Simulation summary

diamond cubic Si [Fd-3m], (111) surface, 18.9 Å film, hydrogen-capped | RPBE | electron affinity χ: 3.75 eV
α-PbO2-type SnO$_2$ | PBEsol | lattice parameter a: 4.747 Å | lattice parameter b: 5.757 Å | length of lattice vector c: 5.254 Å | ρ$_{calc}$: 6.971 g/cm³ | mean nearest-neighbor separation: 2.043 Å | average nearest-neighbor distance around Sn (CN = 6): 2.077 Å; vs lab value: a = 4.714, b = 5.727, c = 5.214 Å (powder, X-ray diffraction, on the paper's own axes); SnO2 (cassiterite, P42/mnm): density = 7 g/cm³ (synthetic)
MgSnAs$_2$ [R3m], (11$\bar{2}$0) surface, 6.5 Å thick | PBE | ionization potential: 5.01 eV
ordered Mg$_{0.5}$Zn$_{0.5}$Se [P6$_3$mc], (10$\bar{1}$0) surface, 3.6 Å thick | PBE | mean nearest-neighbor separation: 2.426 Å | geometric slab thickness excluding atomic radii: 2.482 Å | shortest interatomic contact: 2.387 Å
IrCu$_7$ [P4/mmm], neutral copper vacancy (site 1 of 4), cell size N$_{atoms}$ = 32 | PBEsol | mean density of states in a window of roughly ±0.4 eV centred on E$_F$: 0.537 states/eV per atom
rock-salt ZnO [Fm$\bar{3}$m], (001) surface, 8.5 Å thick | PBE (remark: doubtful: it includes the strain energy of another functional's geometry) | γ$_{surf}$: 0.49 J/m^2
Y4SeSTe4 [Imm2], neutral Y vacancy (next to 1 S and 2 Se), 30-atom cell, from the pure elements | r2SCAN | E$_f$: 5.55 eV
ordered VSn$_{0.25}$Ge$_{0.75}$H [P$\bar{6}$m2] | PBE | heat of formation: -0.10 eV per atom
Al$_6$Sb$_5$As [Pm], germanium-on-antimony substitution (site 2 of 5), site fraction 1/10 | PBEsol | computed largest gap near E$_F$: 0.675 eV | computed electronic gap between occupied and empty levels: 0.000 eV
Mo, (110) surface, 13.4 Å thick | optB86b-vdW | workfunction: 4.73 eV; vs lab value: work function = 4.95 eV ((110) face)
neighborite (NaMgF$_3$), (001) surface, 10.7 Å thick | HSE06@PBE | electron affinity χ: 1.68 eV
ordered W$_{0.5}$Mo$_{0.5}$ [P2$_1$/m], (001) surface, 15.6 Å thick | PBE | mean density of states in a window of roughly ±0.2 eV centred on E$_F$: 0.644 states/eV per atom
Re$_4$As$_6$S$_3$ [R3m], niobium-on-rhenium substitution (next to 3 As, 3 Re and 3 S), site fraction 1/8 | PBE | mean density of states in a window of roughly ±0.4 eV centred on E$_F$: 0.264 states/eV per atom
Ge$_5$C$_3$ [P$\bar{4}$3m] | PET-OMAD-S (machine-learned potential) | average volume per atom: 14.3 A^3/atom
CaMgRh$_4$O$_8$ [F$\bar{4}$3m] | AM05 (remark: doubtful: it includes the strain energy of another functional's geometry) | energy relative to the composition-weighted average of MgRh$_2$O$_4$ and CaRh$_2$O$_4$ in their Fd$\bar{3}$m forms: 14.29 meV per atom
ordered Mg$_{0.2}$Zn$_{0.8}$S$_{0.8}$Se$_{0.2}$ [R3m], (11$\bar{2}$0) surface, 3.9 Å thick | PBE | ionization potential: 6.26 eV
ordered Sn$_{0.5}$Si$_{0.5}$O$_2$ [Pc] | PBEsol | electron effective mass m*: 0.58 m_e
AlB$_2$N$_3$ [Cm], (010) surface, 4.0 Å thick | HSE06@PBE | computed E$_g$^dir: 2.584 eV
Ge$_2$Sb$_2$Te$_5$ [Cm], (010) surface, 12.2 Å thick | HSE06 | electron affinity χ: 4.06 eV
Ga$_2$AlAs$_2$Sb [I$\bar{4}$m2], (100) surface, 4.2 Å thick | MS2 (remark: doubtful: it includes the strain energy of another functional's geometry) | γ$_{surf}$: 0.58 J/m^2
ZrN, (10-10) film, about 8 Å thick | PBEsol | workfunction: 3.43 eV
ordered W$_{0.5}$Mo$_{0.5}$Te$_2$ [Pmmn], two-dimensional structure, N = 4 layers | optB88-vdW | electron affinity χ: 4.11 eV
1T-TaS$_2$, two-dimensional structure, N = 2 layers | LDA | cleavage energy E$_{cl}$: 0.31 J/m^2
dhcp Co | PET-OMat-S (machine-learned potential) | average volume per atom: 10.8 A^3/atom; vs lab value: Co (Fm-3m): volume = 11.17 Å³/atom (diffraction)